According to WC, ZnAlGaO$_{4}$ [Imma] has a calculated bandgap energy of 3.2 eV.
At the r²SCAN+D3(BJ)-ATM+SOC level, HfW2O8 [P-3m1] (+1.6% biaxial strain in the (0001) plane, other dimensions held) shows a calculated bandgap energy of 4.1 eV.
At the MS-PBEl level, MnCdTe$_{2}$ [P$\bar{4}$m2] shows a calculated bandgap energy of 0.8 eV. Measurements on MnCdTe2 (alloy, F-43m) find a band gap of 2.1 eV (293 K, optical absorption edge).
At the HSE06 hybrid DFT level, ZnSe (under 1 GPa) shows a calculated bandgap energy of 2.4 eV. When ZnSe (F-43m) at ambient pressure is measured, the band gap is 2.8 eV (bulk).
According to DFT (PBEsol), AlGa$_{3}$P$_{2}$N$_{2}$ [I4/mmm] has a calculated bandgap energy of 0.0 eV.
At the HISS level, Hf$_{3}$Zr$_{2}$S$_{6}$Se$_{4}$ [P3m1] (under 1 GPa) shows a calculated bandgap energy of 1.1 eV.
At the DD-r²SCANH level, K$_{2}$BeGeTe$_{4}$ [I$\bar{4}$] (+2% (001) biaxial strain) shows a calculated bandgap energy of 1.8 eV.
According to DFT (PBEsol), Ga$_{2}$Al$_{5}$P$_{7}$ [Imm2] has a calculated bandgap energy of 1.4 eV.
At the HSE12s level, LuNiZn4 [P-6m2] shows a calculated bandgap energy of 0.0 eV.
According to MGGAC, AlS [P6$_{3}$/mmc] has a calculated bandgap energy of 2.4 eV.
According to HSE06+D3(BJ), Se$_{2}$S [C2] (under biaxial strain of +2.4% in the (010) plane, other dimensions fixed) has a calculated bandgap energy of 1.9 eV.
At the HSE06 hybrid DFT level, RuPtO$_{4}$ [Cmmm] (-2.4% (001) biaxial strain) (remark: doubtful: the run may have ended in a false, metastable or unconverged electronic or spin state) shows a calculated bandgap energy of 0.0 eV.
According to M08-SO, K2Li2ThO4 [C2/m] has a calculated bandgap energy of 6.6 eV.
According to HSE06 hybrid DFT, CdHg2Zn2S5 [I-4m2] (on the lattice of CdHg2Zn2Se5) has a calculated bandgap energy of 1.2 eV.
At the HSE03 level, HfTi$_{2}$N [Cmmm] shows a calculated bandgap energy of 0.0 eV.
According to WC, Sc$_{8}$Zr$_{2}$ZnHg [I4/mmm] (ε_[110] = +2%, uniaxial) has a calculated bandgap energy of 0.0 eV.
At the PBEsol+SOC level, MoCoRh$_{5}$In [Pmmm] shows a calculated bandgap energy of 0.0 eV.
At the r²SCAN+D3(BJ) level, ClF [P2$_{1}$/c] (under 4.5 GPa) shows a calculated bandgap energy of 2.1 eV.
According to DFT (PBEsol), Mg$_{2}$Zn$_{3}$S$_{5}$ [R3m] has a calculated bandgap energy of 2.3 eV.
According to B1WC, GeSiO$_{4}$ [Cmmm] (under 3 GPa) has a calculated bandgap energy of 5.1 eV.
According to BLYP, CdHg2Zn2Se5 [R3m] (+3.6% biaxial strain in the (0001) plane, other dimensions held) has a calculated bandgap energy of 0.0 eV.
According to r²SCANh, Y$_{3}$CuSnS$_{7}$ [P6$_{3}$] has a calculated bandgap energy of 2.6 eV.
According to r2SCAN meta-GGA, Hf5Co3 [P4/mmm] has a calculated bandgap energy of 0.0 eV.
At the HSE06 hybrid DFT level, NbAgCu$_{4}$ [F$\bar{4}$3m] shows a calculated bandgap energy of 0.0 eV.